Computed values

Compound  Space group  System  Theory  Remark  Result  lab value
ZrSe₂  #166  -  optB86b-vdW  without LO-TO splitting  top zone-centre optical mode 243 cm-1  -
Pt3Ni2Ag  P4/mmm  -  PBEsol  -  bulk modulus B 225 GPa  -
B3 AlP  -  (111) biaxial strain, ε = -3%  PBEsol  -  lowest zone-center optical phonon frequency (negative if imaginary) 453.0 cm-1; one-third of the trace of the high-frequency dielectric tensor 8.323; orientation-averaged phonon thermal conductivity at 300 K 82.28 W/(m·K); phonon thermal conductivity perpendicular to the c-axis at 300 K 81.52 W/(m·K); c-axis lattice thermal conductivity at 300 K 83.81 W/(m·K); Tr(κ_L)/3 at 300 K with zero isotopic mass variance 82.28 W/(m·K)  unstrained AlP (F-43m): electronic permittivity 7.54; unstrained AlP (zincblende, F-43m): thermal conductivity 90 W/(m K) (298 K), thermal conductivity 0.9 W/(cm K)
WCoIr  #44  -  PET-OMat-S (machine-learned potential)  without LO-TO splitting  top zone-centre optical mode 202 cm-1  -
Y2ScPt6Pd3  C2/m  -0.75% biaxial strain in the (010) plane  SOGGA11  -  mean density of states in a window of roughly ±0.4 eV centred on E_F 0.695 states/eV per atom; E_strain 1.839 meV per atom; average in-plane stress (σ_xx + σ_yy)/2 (tensile > 0) -2.181 GPa  -
BaRuIrAs₂  #119  -  r²SCAN+SOC  -  V/N 21.6 Å^3/atom  -
Mg2Pb2SnS5  R3m  at 3 GPa  HSE06  -  V/N 21.6 Å^3/atom  -
Cr₂MoFe  #166  -  PBEsol  -  formation enthalpy 0.15 eV atom⁻¹  -
Lu2Sc3In2N7  R3m  -  PBEsol  -  single-crystal elastic constant C13 98.31 GPa; single-crystal elastic constant C33 373.3 GPa; single-crystal elastic constant C44 103.2 GPa; ν (Hill average) 0.240; longitudinal sound velocity v_l (polycrystalline) 6.708 km s⁻¹; transverse acoustic velocity v_T in polycrystalline form 3.922 km s⁻¹  -
Bi₂AlO₄F  #12  -  PBEsol  without LO-TO splitting  top zone-centre optical mode 672 cm-1  -
AuSeH  #2  -  r²SCAN+rVV10  -  lowest zone-center optical phonon frequency (negative if imaginary) -26.44 cm-1  -
MnTe  Cmc21  -  HSE06  -  V/N 32.5 Å^3/atom  MnTe (P63/mmc): volume 25.08 Å³/atom (diffraction)
TiNbMo₂O₆  #146  -  LDA  -  mean density of states in a window of roughly ±0.2 eV centred on E_F 0.765 states/eV per atom; near-E_F spin polarization -12.42 %; maximum site-projected spin moment 0.364 Bohr magnetons  -
C₂H₃AgClN  #11  -  r²SCAN+D3(BJ)  -  V/N 13.2 Å^3/atom  -
Y₂In₂Se₅S  #8  -3% axial strain in the [001] direction  HSE06+D3(BJ)  -  calculated band gap E_g 1.34 eV  -
In₃Al₂As₅  #160  -  r²SCAN50  -  V/N 25.3 Å^3/atom  -
HgGa₄P₄Te  #160  -  AM05  -  calculated band gap E_g 0.00 eV  -
Cs₂PdS₂  #71  -  mBEEF  -  V/N 30.4 Å^3/atom  -
Sc₃S₂  #166  +2.25% [112̄0]/[0001] shear strain  HSE12  -  calculated band gap E_g 0.00 eV  -
Mn6ZnGaSn4  P6/mmm  -  r²SCAN  doubtful  G_H 43.71 GPa; Young's modulus (Voigt–Reuss–Hill average) 105.3 GPa; single-crystal elastic constant C11 129.4 GPa; single-crystal elastic constant C12 35.76 GPa; single-crystal elastic constant C13 20.30 GPa; single-crystal elastic constant C33 124.8 GPa  -
Zr₂MoRh  #123  -  vdW-DF3-opt1  -  mean density of states in a window of roughly ±0.2 eV centred on E_F 0.886 states/eV per atom; mean carrier speed at the Fermi energy 3.225 10⁵ m/s  -
CdMgSSe  #6  -  r²SCAN+D3(BJ)  -  V/N 25.3 Å^3/atom  -
CdHgS2  P3m1  -  PBEsol  without LO-TO splitting  top zone-centre optical mode 291 cm-1  -
MgTa2Se6  Imm2  -  r²SCAN  without LO-TO splitting  top zone-centre optical mode 279 cm-1  -